[r2SCAN+SOC] ScHfSn (space group P4/nmm), (100) surface, 10.5 Å film: work function = 3.80 eV
[optPBE-vdW] YPd4Au3 (space group Pmma, orthorhombic): density of states within about 0.4 eV of the Fermi energy = 0.335 states/eV per atom
[r2SCAN meta-GGA] MgGa2 (space group P63/mmc), (0001) surface, 6.8 Å film (remark: doubtful: the cells may differ in a second way, such as a distortion that only some of them made, so their differences needn't come from the stated change): work function = 3.83 eV
[DFT (PBEsol)] Sc4Ga3Ge (space group Pmm2), neutral Ge-on-Sc antisite (next to 6 Ga and 1 Ge), 32-atom cell, from the pure elements: defect formation enthalpy ΔHf = 2.16 eV
[PET-OMAD-S+D3(BJ) (machine-learned potential)] In3GaTe10 (space group Cm): mean atomic volume = 30.1 Å^3/atom
[HSE06 hybrid DFT] Rb3CrH6 (space group Fm-3m), (110) surface, 9.3 Å film: ionization potential = 4.96 eV
[BEEF-vdW] SrAg5In (space group I-4m2) (remark: doubtful: it includes the strain energy of another functional's geometry): ΔHf = -0.17 eV per atom
[HSE06 hybrid DFT] wurtz-stannite Ag2CdSiS4: computed largest energy gap near the Fermi level = 2.207 eV, computed gap between the highest occupied and lowest unoccupied levels = 2.207 eV; vs experimental value: band gap 2.56 eV (powder, diffuse reflectance)